DFT results

Mn3Fe2O2F8 [P-421m] by r2SCAN+U => cell volume per atom 12.2 Å³ per atom
monoclinic HfLuNbO6 [Cm] by r2SCAN => cell volume per atom 11.6 Å³ per atom
orthorhombic MnSe [Pnma] by PBE => cell volume per atom 14.5 Å³ per atom [lab value: MnSe (P63mc): volume = 24.70 Å³/atom (diffraction)]
monoclinic AsCl5V4 [C2/m] by r2SCAN => cell volume per atom 20.6 Å³ per atom
LaIrP [I41md] by PBE => cell volume per atom 20.8 Å³ per atom
monoclinic CsFeNaO3 [C2/c] by r2SCAN+U => cell volume per atom 15.3 Å³ per atom
RaZn2Si2 [I4/mmm] by PBE => cell volume per atom 21.7 Å³ per atom
Rb2MnBr4 [I4/mmm] by r2SCAN => cell volume per atom 34.7 Å³ per atom
orthorhombic ISeTi [Pmmn], no spin by r2SCAN+rVV10 => cell volume per atom 26.2 Å³ per atom
tetragonal EuPbSe2 [P4/mmm] by r2SCAN => cell volume per atom 29.4 Å³ per atom
monoclinic La2O11Ti4 [C2/m] by r2SCAN => cell volume per atom 12.4 Å³ per atom
orthorhombic CmBO3 [P212121] by r2SCAN+rVV10 => cell volume per atom 10.9 Å³ per atom
Al2Hf5S12 [P-3m1] by r2SCAN+rVV10 => cell volume per atom 22.3 Å³ per atom
tetragonal CdNa2SnTe4 [I-42m] by r2SCAN => cell volume per atom 31.7 Å³ per atom
Tl2Fe3O3(SO4)2 [P321] by r2SCAN => cell volume per atom 16.5 Å³ per atom
monoclinic HgO2Tl2 [C2/m] by r2SCAN+rVV10 => cell volume per atom 20.8 Å³ per atom